Calculated properties

formula, symmetry, system, experiment, functional, result
mercury telluride, "P4₂/mnm, tetragonal", +1% biaxial strain in the (001) plane, unstrained HgTe (F-43m): volume = 34.01 Å³/atom (diffraction), SevenNet-0 (machine-learned potential), atomic volume 39 Å^3/atom
TaRuO₄, "Cmmm, orthorhombic", -, -, r2SCAN, net magnetic moment μ 0.2 μB per atom
CsNaSe, "P-6m2, hexagonal", -, -, PET-OMAD-S (machine-learned potential), lowest optical phonon frequency at Γ (imaginary shown as negative) 51.99 1/cm; directionally averaged lattice thermal conductivity κL at 300 K 0.793 W/(m·K); phonon thermal conductivity κph in the plane normal to c at 300 K 0.808 W/(m·K); κph ∥ c at 300 K 0.763 W/(m·K); direction-averaged lattice contribution to the thermal conductivity at 300 K with every element isotopically pure 0.797 W/(m·K)
eta-Ti₃N₂, -, at 4.5 GPa, -, PBEsol, lowest optical phonon frequency at Γ (imaginary shown as negative) 140.0 1/cm
ScB₂C₂, "I4/mcm, tetragonal", -, -, PBEsol, atomic volume 9 Å^3/atom
V₄Se₃S₅, "Cm, monoclinic", -, -, r²SCAN+D3(BJ), net magnetic moment μ 0.3 μB per atom
Mo₄Ir₃Pt, "Cmm2, orthorhombic", -, -, r2SCAN, average DOS within approximately ±0.2 eV of the Fermi level 0.543 states/eV per atom
Zn₈SeTe₇, "P-42m, tetragonal", -, -, PET-MAD-S 1.6 (machine-learned potential), lowest optical phonon frequency at Γ (imaginary shown as negative) 49.91 1/cm
Y₃Au₂Ga, "P4/mmm, tetragonal", -, -, HSE12s, average DOS within approximately ±0.2 eV of the Fermi level 0.453 states/eV per atom
KH₂I, "P2₁/m, monoclinic", -, -, r²SCAN+D3(BJ), hole effective mass (harmonic mean over directions) 1.433 m_0
PtGaGe, "F-43m, cubic", -, -, HSE06, formation energy -0.6 eV atom⁻¹
K2RbBiF6, R3, -, -, r²SCAN+D3(BJ)-ATM, "orientationally averaged electronic relative permittivity εr,∞ 2.111; n∞ (orientational average) 1.453; double refraction (ne − no) -0.018"
PbZn₄S₂Se₃, "R3m, rhombohedral", on the lattice of HgZn4S2Se3, -, HSE06, lowest optical phonon frequency at Γ (imaginary shown as negative) -30.05 1/cm
K4Se3S, P3m1, -, -, MS2, formation energy -1.0 eV atom⁻¹
Ni₆Zn₂C, "Fm-3m, cubic", -, -, r2SCAN, resistivity ρ at 300 K 14 uOhm cm
Co₃PdC, "Pm-3m, cubic", -, -, HISS, lowest optical phonon frequency at Γ (imaginary shown as negative) 160.8 1/cm